Q: What does DFT-HSE06 give for triclinic SnCu2TlF8 in P-1?
A: The calculated minimum direct energy gap is 0.57 eV and the calculated Eg^SOC is 0.52 eV.

Q: What does DFT-HSE06 give for orthorhombic Ag5PS4Br2 in Amm2?
A: The calculated minimum direct energy gap is 2.74 eV and the calculated Eg^SOC is 2.43 eV.

Q: What does DFT-HSE06 give for monoclinic C10H10Cl2CuN2 in P2_1/c?
A: The calculated minimum direct energy gap is 3.43 eV.

Task: estimate the DFT-HSE06 result for triclinic VCrO3 in P1.
Answer: calculated minimum direct energy gap 2.55 eV

Task: estimate the DFT-HSE06 result for orthorhombic NbMnBa2O6 in Pnma.
Answer: calculated minimum direct energy gap 3.01 eV

Task: estimate the DFT-HSE06 result for trigonal TaAl3Sr3Si2O14 in P321.
Answer: calculated minimum direct energy gap 6.46 eV, calculated Eg^SOC 6.38 eV and calculated smallest direct gap including spin–orbit coupling (SOC) 6.43 eV

Task: estimate the DFT-HSE06 result for tetragonal CaSrH2Cl2 in P4mm.
Answer: calculated minimum direct energy gap 5.00 eV and calculated Eg^SOC 5.00 eV

Task: estimate the DFT-HSE06 result for fibrous red phosphorus (P).
Answer: calculated minimum direct energy gap 2.40 eV and calculated Eg^SOC 2.34 eV
In experiments on P (black phosphorus), the band gap is 0.3 eV (multilayer). In experiments on P (orthorhombic layered black phosphorus, Cmce), the band gap is 0.3 eV (electrical measurements).

Task: estimate the DFT-HSE06 result for CuAu-ordered Ga2AsP.
Answer: calculated minimum direct energy gap 1.96 eV and calculated Eg^SOC 1.81 eV
Experimentally, Ga2AsP (alloy, F-43m) has a band gap of 2.0 eV (300 K). Experimentally, GaP0.5As0.5 (alloy, F-43m) has a smallest direct gap of 2.04 eV (polycrystal, 1e+17 carriers per cm³, 300 K, electroreflectance).

Q: What does DFT-HSE06 give for GdYCF2 in P3m1?
A: The calculated minimum direct energy gap is 1.93 eV.

Task: estimate the r2SCAN+rVV10 result for tetragonal UPaK2S6 in P4/mmm.
Answer: calculated minimum direct energy gap 1.08 eV and calculated Eg^SOC 0.86 eV

Task: estimate the DFT-HSE06 result for monoclinic UCr2Na3Se6 in C2/m.
Answer: calculated minimum direct energy gap 0.51 eV

Task: estimate the DFT-HSE06 result for Rb3MgHg2F9 in P-3m1.
Answer: calculated minimum direct energy gap 3.91 eV, calculated Eg^SOC 3.71 eV and calculated smallest direct gap including spin–orbit coupling (SOC) 3.79 eV

Task: estimate the DFT-HSE06 result for orthorhombic In2Sr3P4 in Pnnm.
Answer: calculated minimum direct energy gap 1.33 eV and calculated Eg^SOC 1.32 eV

Q: What does DFT-HSE06 give for orthorhombic Y4GeO8 in Pnma?
A: The calculated minimum direct energy gap is 5.01 eV and the calculated Eg^SOC is 5.01 eV.

Task: estimate the r2SCAN+U result for monoclinic FeNaP2O7 in P2_1/c.
Answer: calculated minimum direct energy gap 2.97 eV